DFT results

Within PBE, orthorhombic FeMo (Cmme) (ε = +2% along [100], all other strain components zero) is found to have a density of states within about 0.2 eV of the Fermi level of 0.751 states/eV per atom, a spin polarisation near the Fermi level of -0.40 % and a largest spin moment on one atom of 2.269 μB. Within PET-MAD-S 1.6 (machine-learned potential), rhombohedral ordered InP0.2As0.4Sb0.4 (R3m) is found to have a volume of 30.3 Å³ per atom. When Cd0.5Zn0.5S0.5Se0.5 (wurtzite, P63mc) is measured, the band gap is 2.45 eV (film, 300 K, optical transmission). Within r2SCAN+rVV10, rhombohedral ordered Cd0.5Zn0.5S0.5Se0.5 (R3m) is found to have a calculated smallest direct gap of 1.236 eV. Within PBEsol, rhombohedral ordered Si0.5Ge0.5 (R-3m) is found to have a mean electron mass of 0.26 electron masses. Within PBEsol, trigonal HgCd2Se3 (P3m1) is found to have a volume of 28.5 Å³ per atom. Within WC, trigonal NiFeMn (P3m1) (+5.4% shear deformation between [0001] and [1-100]) is found to have a density of states within about 0.2 eV of the Fermi level of 1.272 states/eV per atom and a mean Fermi velocity of 2.806 10⁵ m/s. TaWS2Se2 (Pm) was studied in PBE+D3(BJ), where its calculated band gap equals 0.00 eV. Within PET-MAD-S 1.6+D3(BJ) (machine-learned potential), Ga3AlSbPAs2 (Pm) (-0.75% biaxial strain in the (001) plane) is found to have a volume of 22.9 Å³ per atom. Experiment gives ZnTe (F-43m) a band gap of 2.25 eV (sphalerite, at Γ). ZnTe (F-43m) was studied in HSE06, where its calculated band gap equals 2.04 eV. tetragonal Zn2VSc (P4/mmm) (treated as non-magnetic) was studied in LDA, where its density of states within about 0.4 eV of the Fermi level equals 0.925 states/eV per atom and its energy relative to the ferromagnetic start equals -0.05 meV per V atom. tetragonal ZnPdMn2 (P4/mmm) (biaxial ε_∥ = -1.2%, (001) plane) was studied in PET-OMat-S (machine-learned potential) (remark: not the ground state), where its volume equals 14.6 Å³ per atom. Within r²SCAN, spinel CdGa2O4 (Fd-3m) is found to have a volume of 11.5 Å³ per atom. Within r²SCAN, orthorhombic PdTiSi2 (Pmc21) is found to have a density of states within about 0.2 eV of the Fermi level of 0.374 states/eV per atom. Within LDA, RuCoNiSi6 (P3m1) (+1.5% biaxial strain in the (0001) plane, other dimensions held) is found to have a density of states within about 0.2 eV of the Fermi level of 0.392 states/eV per atom. orthorhombic ordered Hf0.25Zr0.5Ti0.25S2 (Amm2) was studied in PBE (remark: doubtful), where its lattice constant c equals 17.69 Å. In the lab, SiC (F-43m) shows a density of 3.2 g/cm³ (cubic, 298 K) and a = 4.36 Å (3C, 300 K). 3C-SiC (F-43m) was studied in PBEsol, where its density equals 3.203 g/cm³, its mean distance to the nearest neighbour equals 1.890 Å, its lattice constant a equals 4.364 Å and its shortest distance from Si to another atom equals 1.890 Å.